DFT results

We ran PBEsol on HfZrV2O8 (space group C222) (on the lattice of HfZrSi2O8) and found that its average nearest-neighbor distance is 1.893 Å and its mean distance between the vanadium site and the 6 closest atoms is 1.884 Å.
We ran PBEsol on Ga$_{3}$AlP$_{4}$ (space group Amm2, orthorhombic) and found that its maximum first-shell bond length around aluminum is 2.361 Å.
When SiO$_{2}$ (space group P6$_{3}$22, hexagonal) (under biaxial strain of +2.4% in the (0001) plane, other dimensions fixed) is calculated with SevenNet-0+D3(BJ) (machine-learned potential) (remark: without LO-TO splitting), the top zone-centre optical mode is 1217 cm⁻¹. When unstrained SiO2 (rutile (stishovite), P42/mnm) is measured, the highest zone-centre phonon is 967 cm⁻¹ (Raman scattering).
We ran LDA on CrMoN2 (space group P-3m1) and found that its density of electronic states g(E) within roughly 0.2 eV on either side of the Fermi level is 0.655 states/eV per atom and its average Fermi velocity is 4.517 10⁵ m/s.
We ran PBEsol on Nb$_{3}$Ti$_{2}$Ge$_{3}$ (space group P6$_{3}$/mcm, hexagonal) and found that its density of electronic states g(E) within roughly 0.4 eV on either side of the Fermi level is 0.880 states/eV per atom.
When K3CoF6 (space group Fm-3m) is calculated with PBE, the density of electronic states g(E) within roughly 0.2 eV on either side of the Fermi level is 0.756 states/eV per atom, the spin polarisation near the Fermi level is -99.99 % and the largest atomic spin magnetic moment is 3.115 μ_B.
We ran PET-OMat-S (machine-learned potential) on Li$_{2}$NiAlO$_{4}$ (space group C2/m, monoclinic) ((001) plane strained biaxially by -1.5%) and found that its strain energy per atom is 3.249 meV/atom and its average of the two in-plane principal stresses (tension taken as positive) is -4.202 GPa.
When alpha-Ga2O3 (space group R-3c) (+3% biaxial strain in the (0001) plane) is calculated with PBEsol, the electron band mass is 0.20 m₀. In the lab, Ga2O3 (alpha (corundum, rhombohedral), R-3c) shows an electron mass of 0.297 m_e (film, in the basal plane, infrared ellipsometry).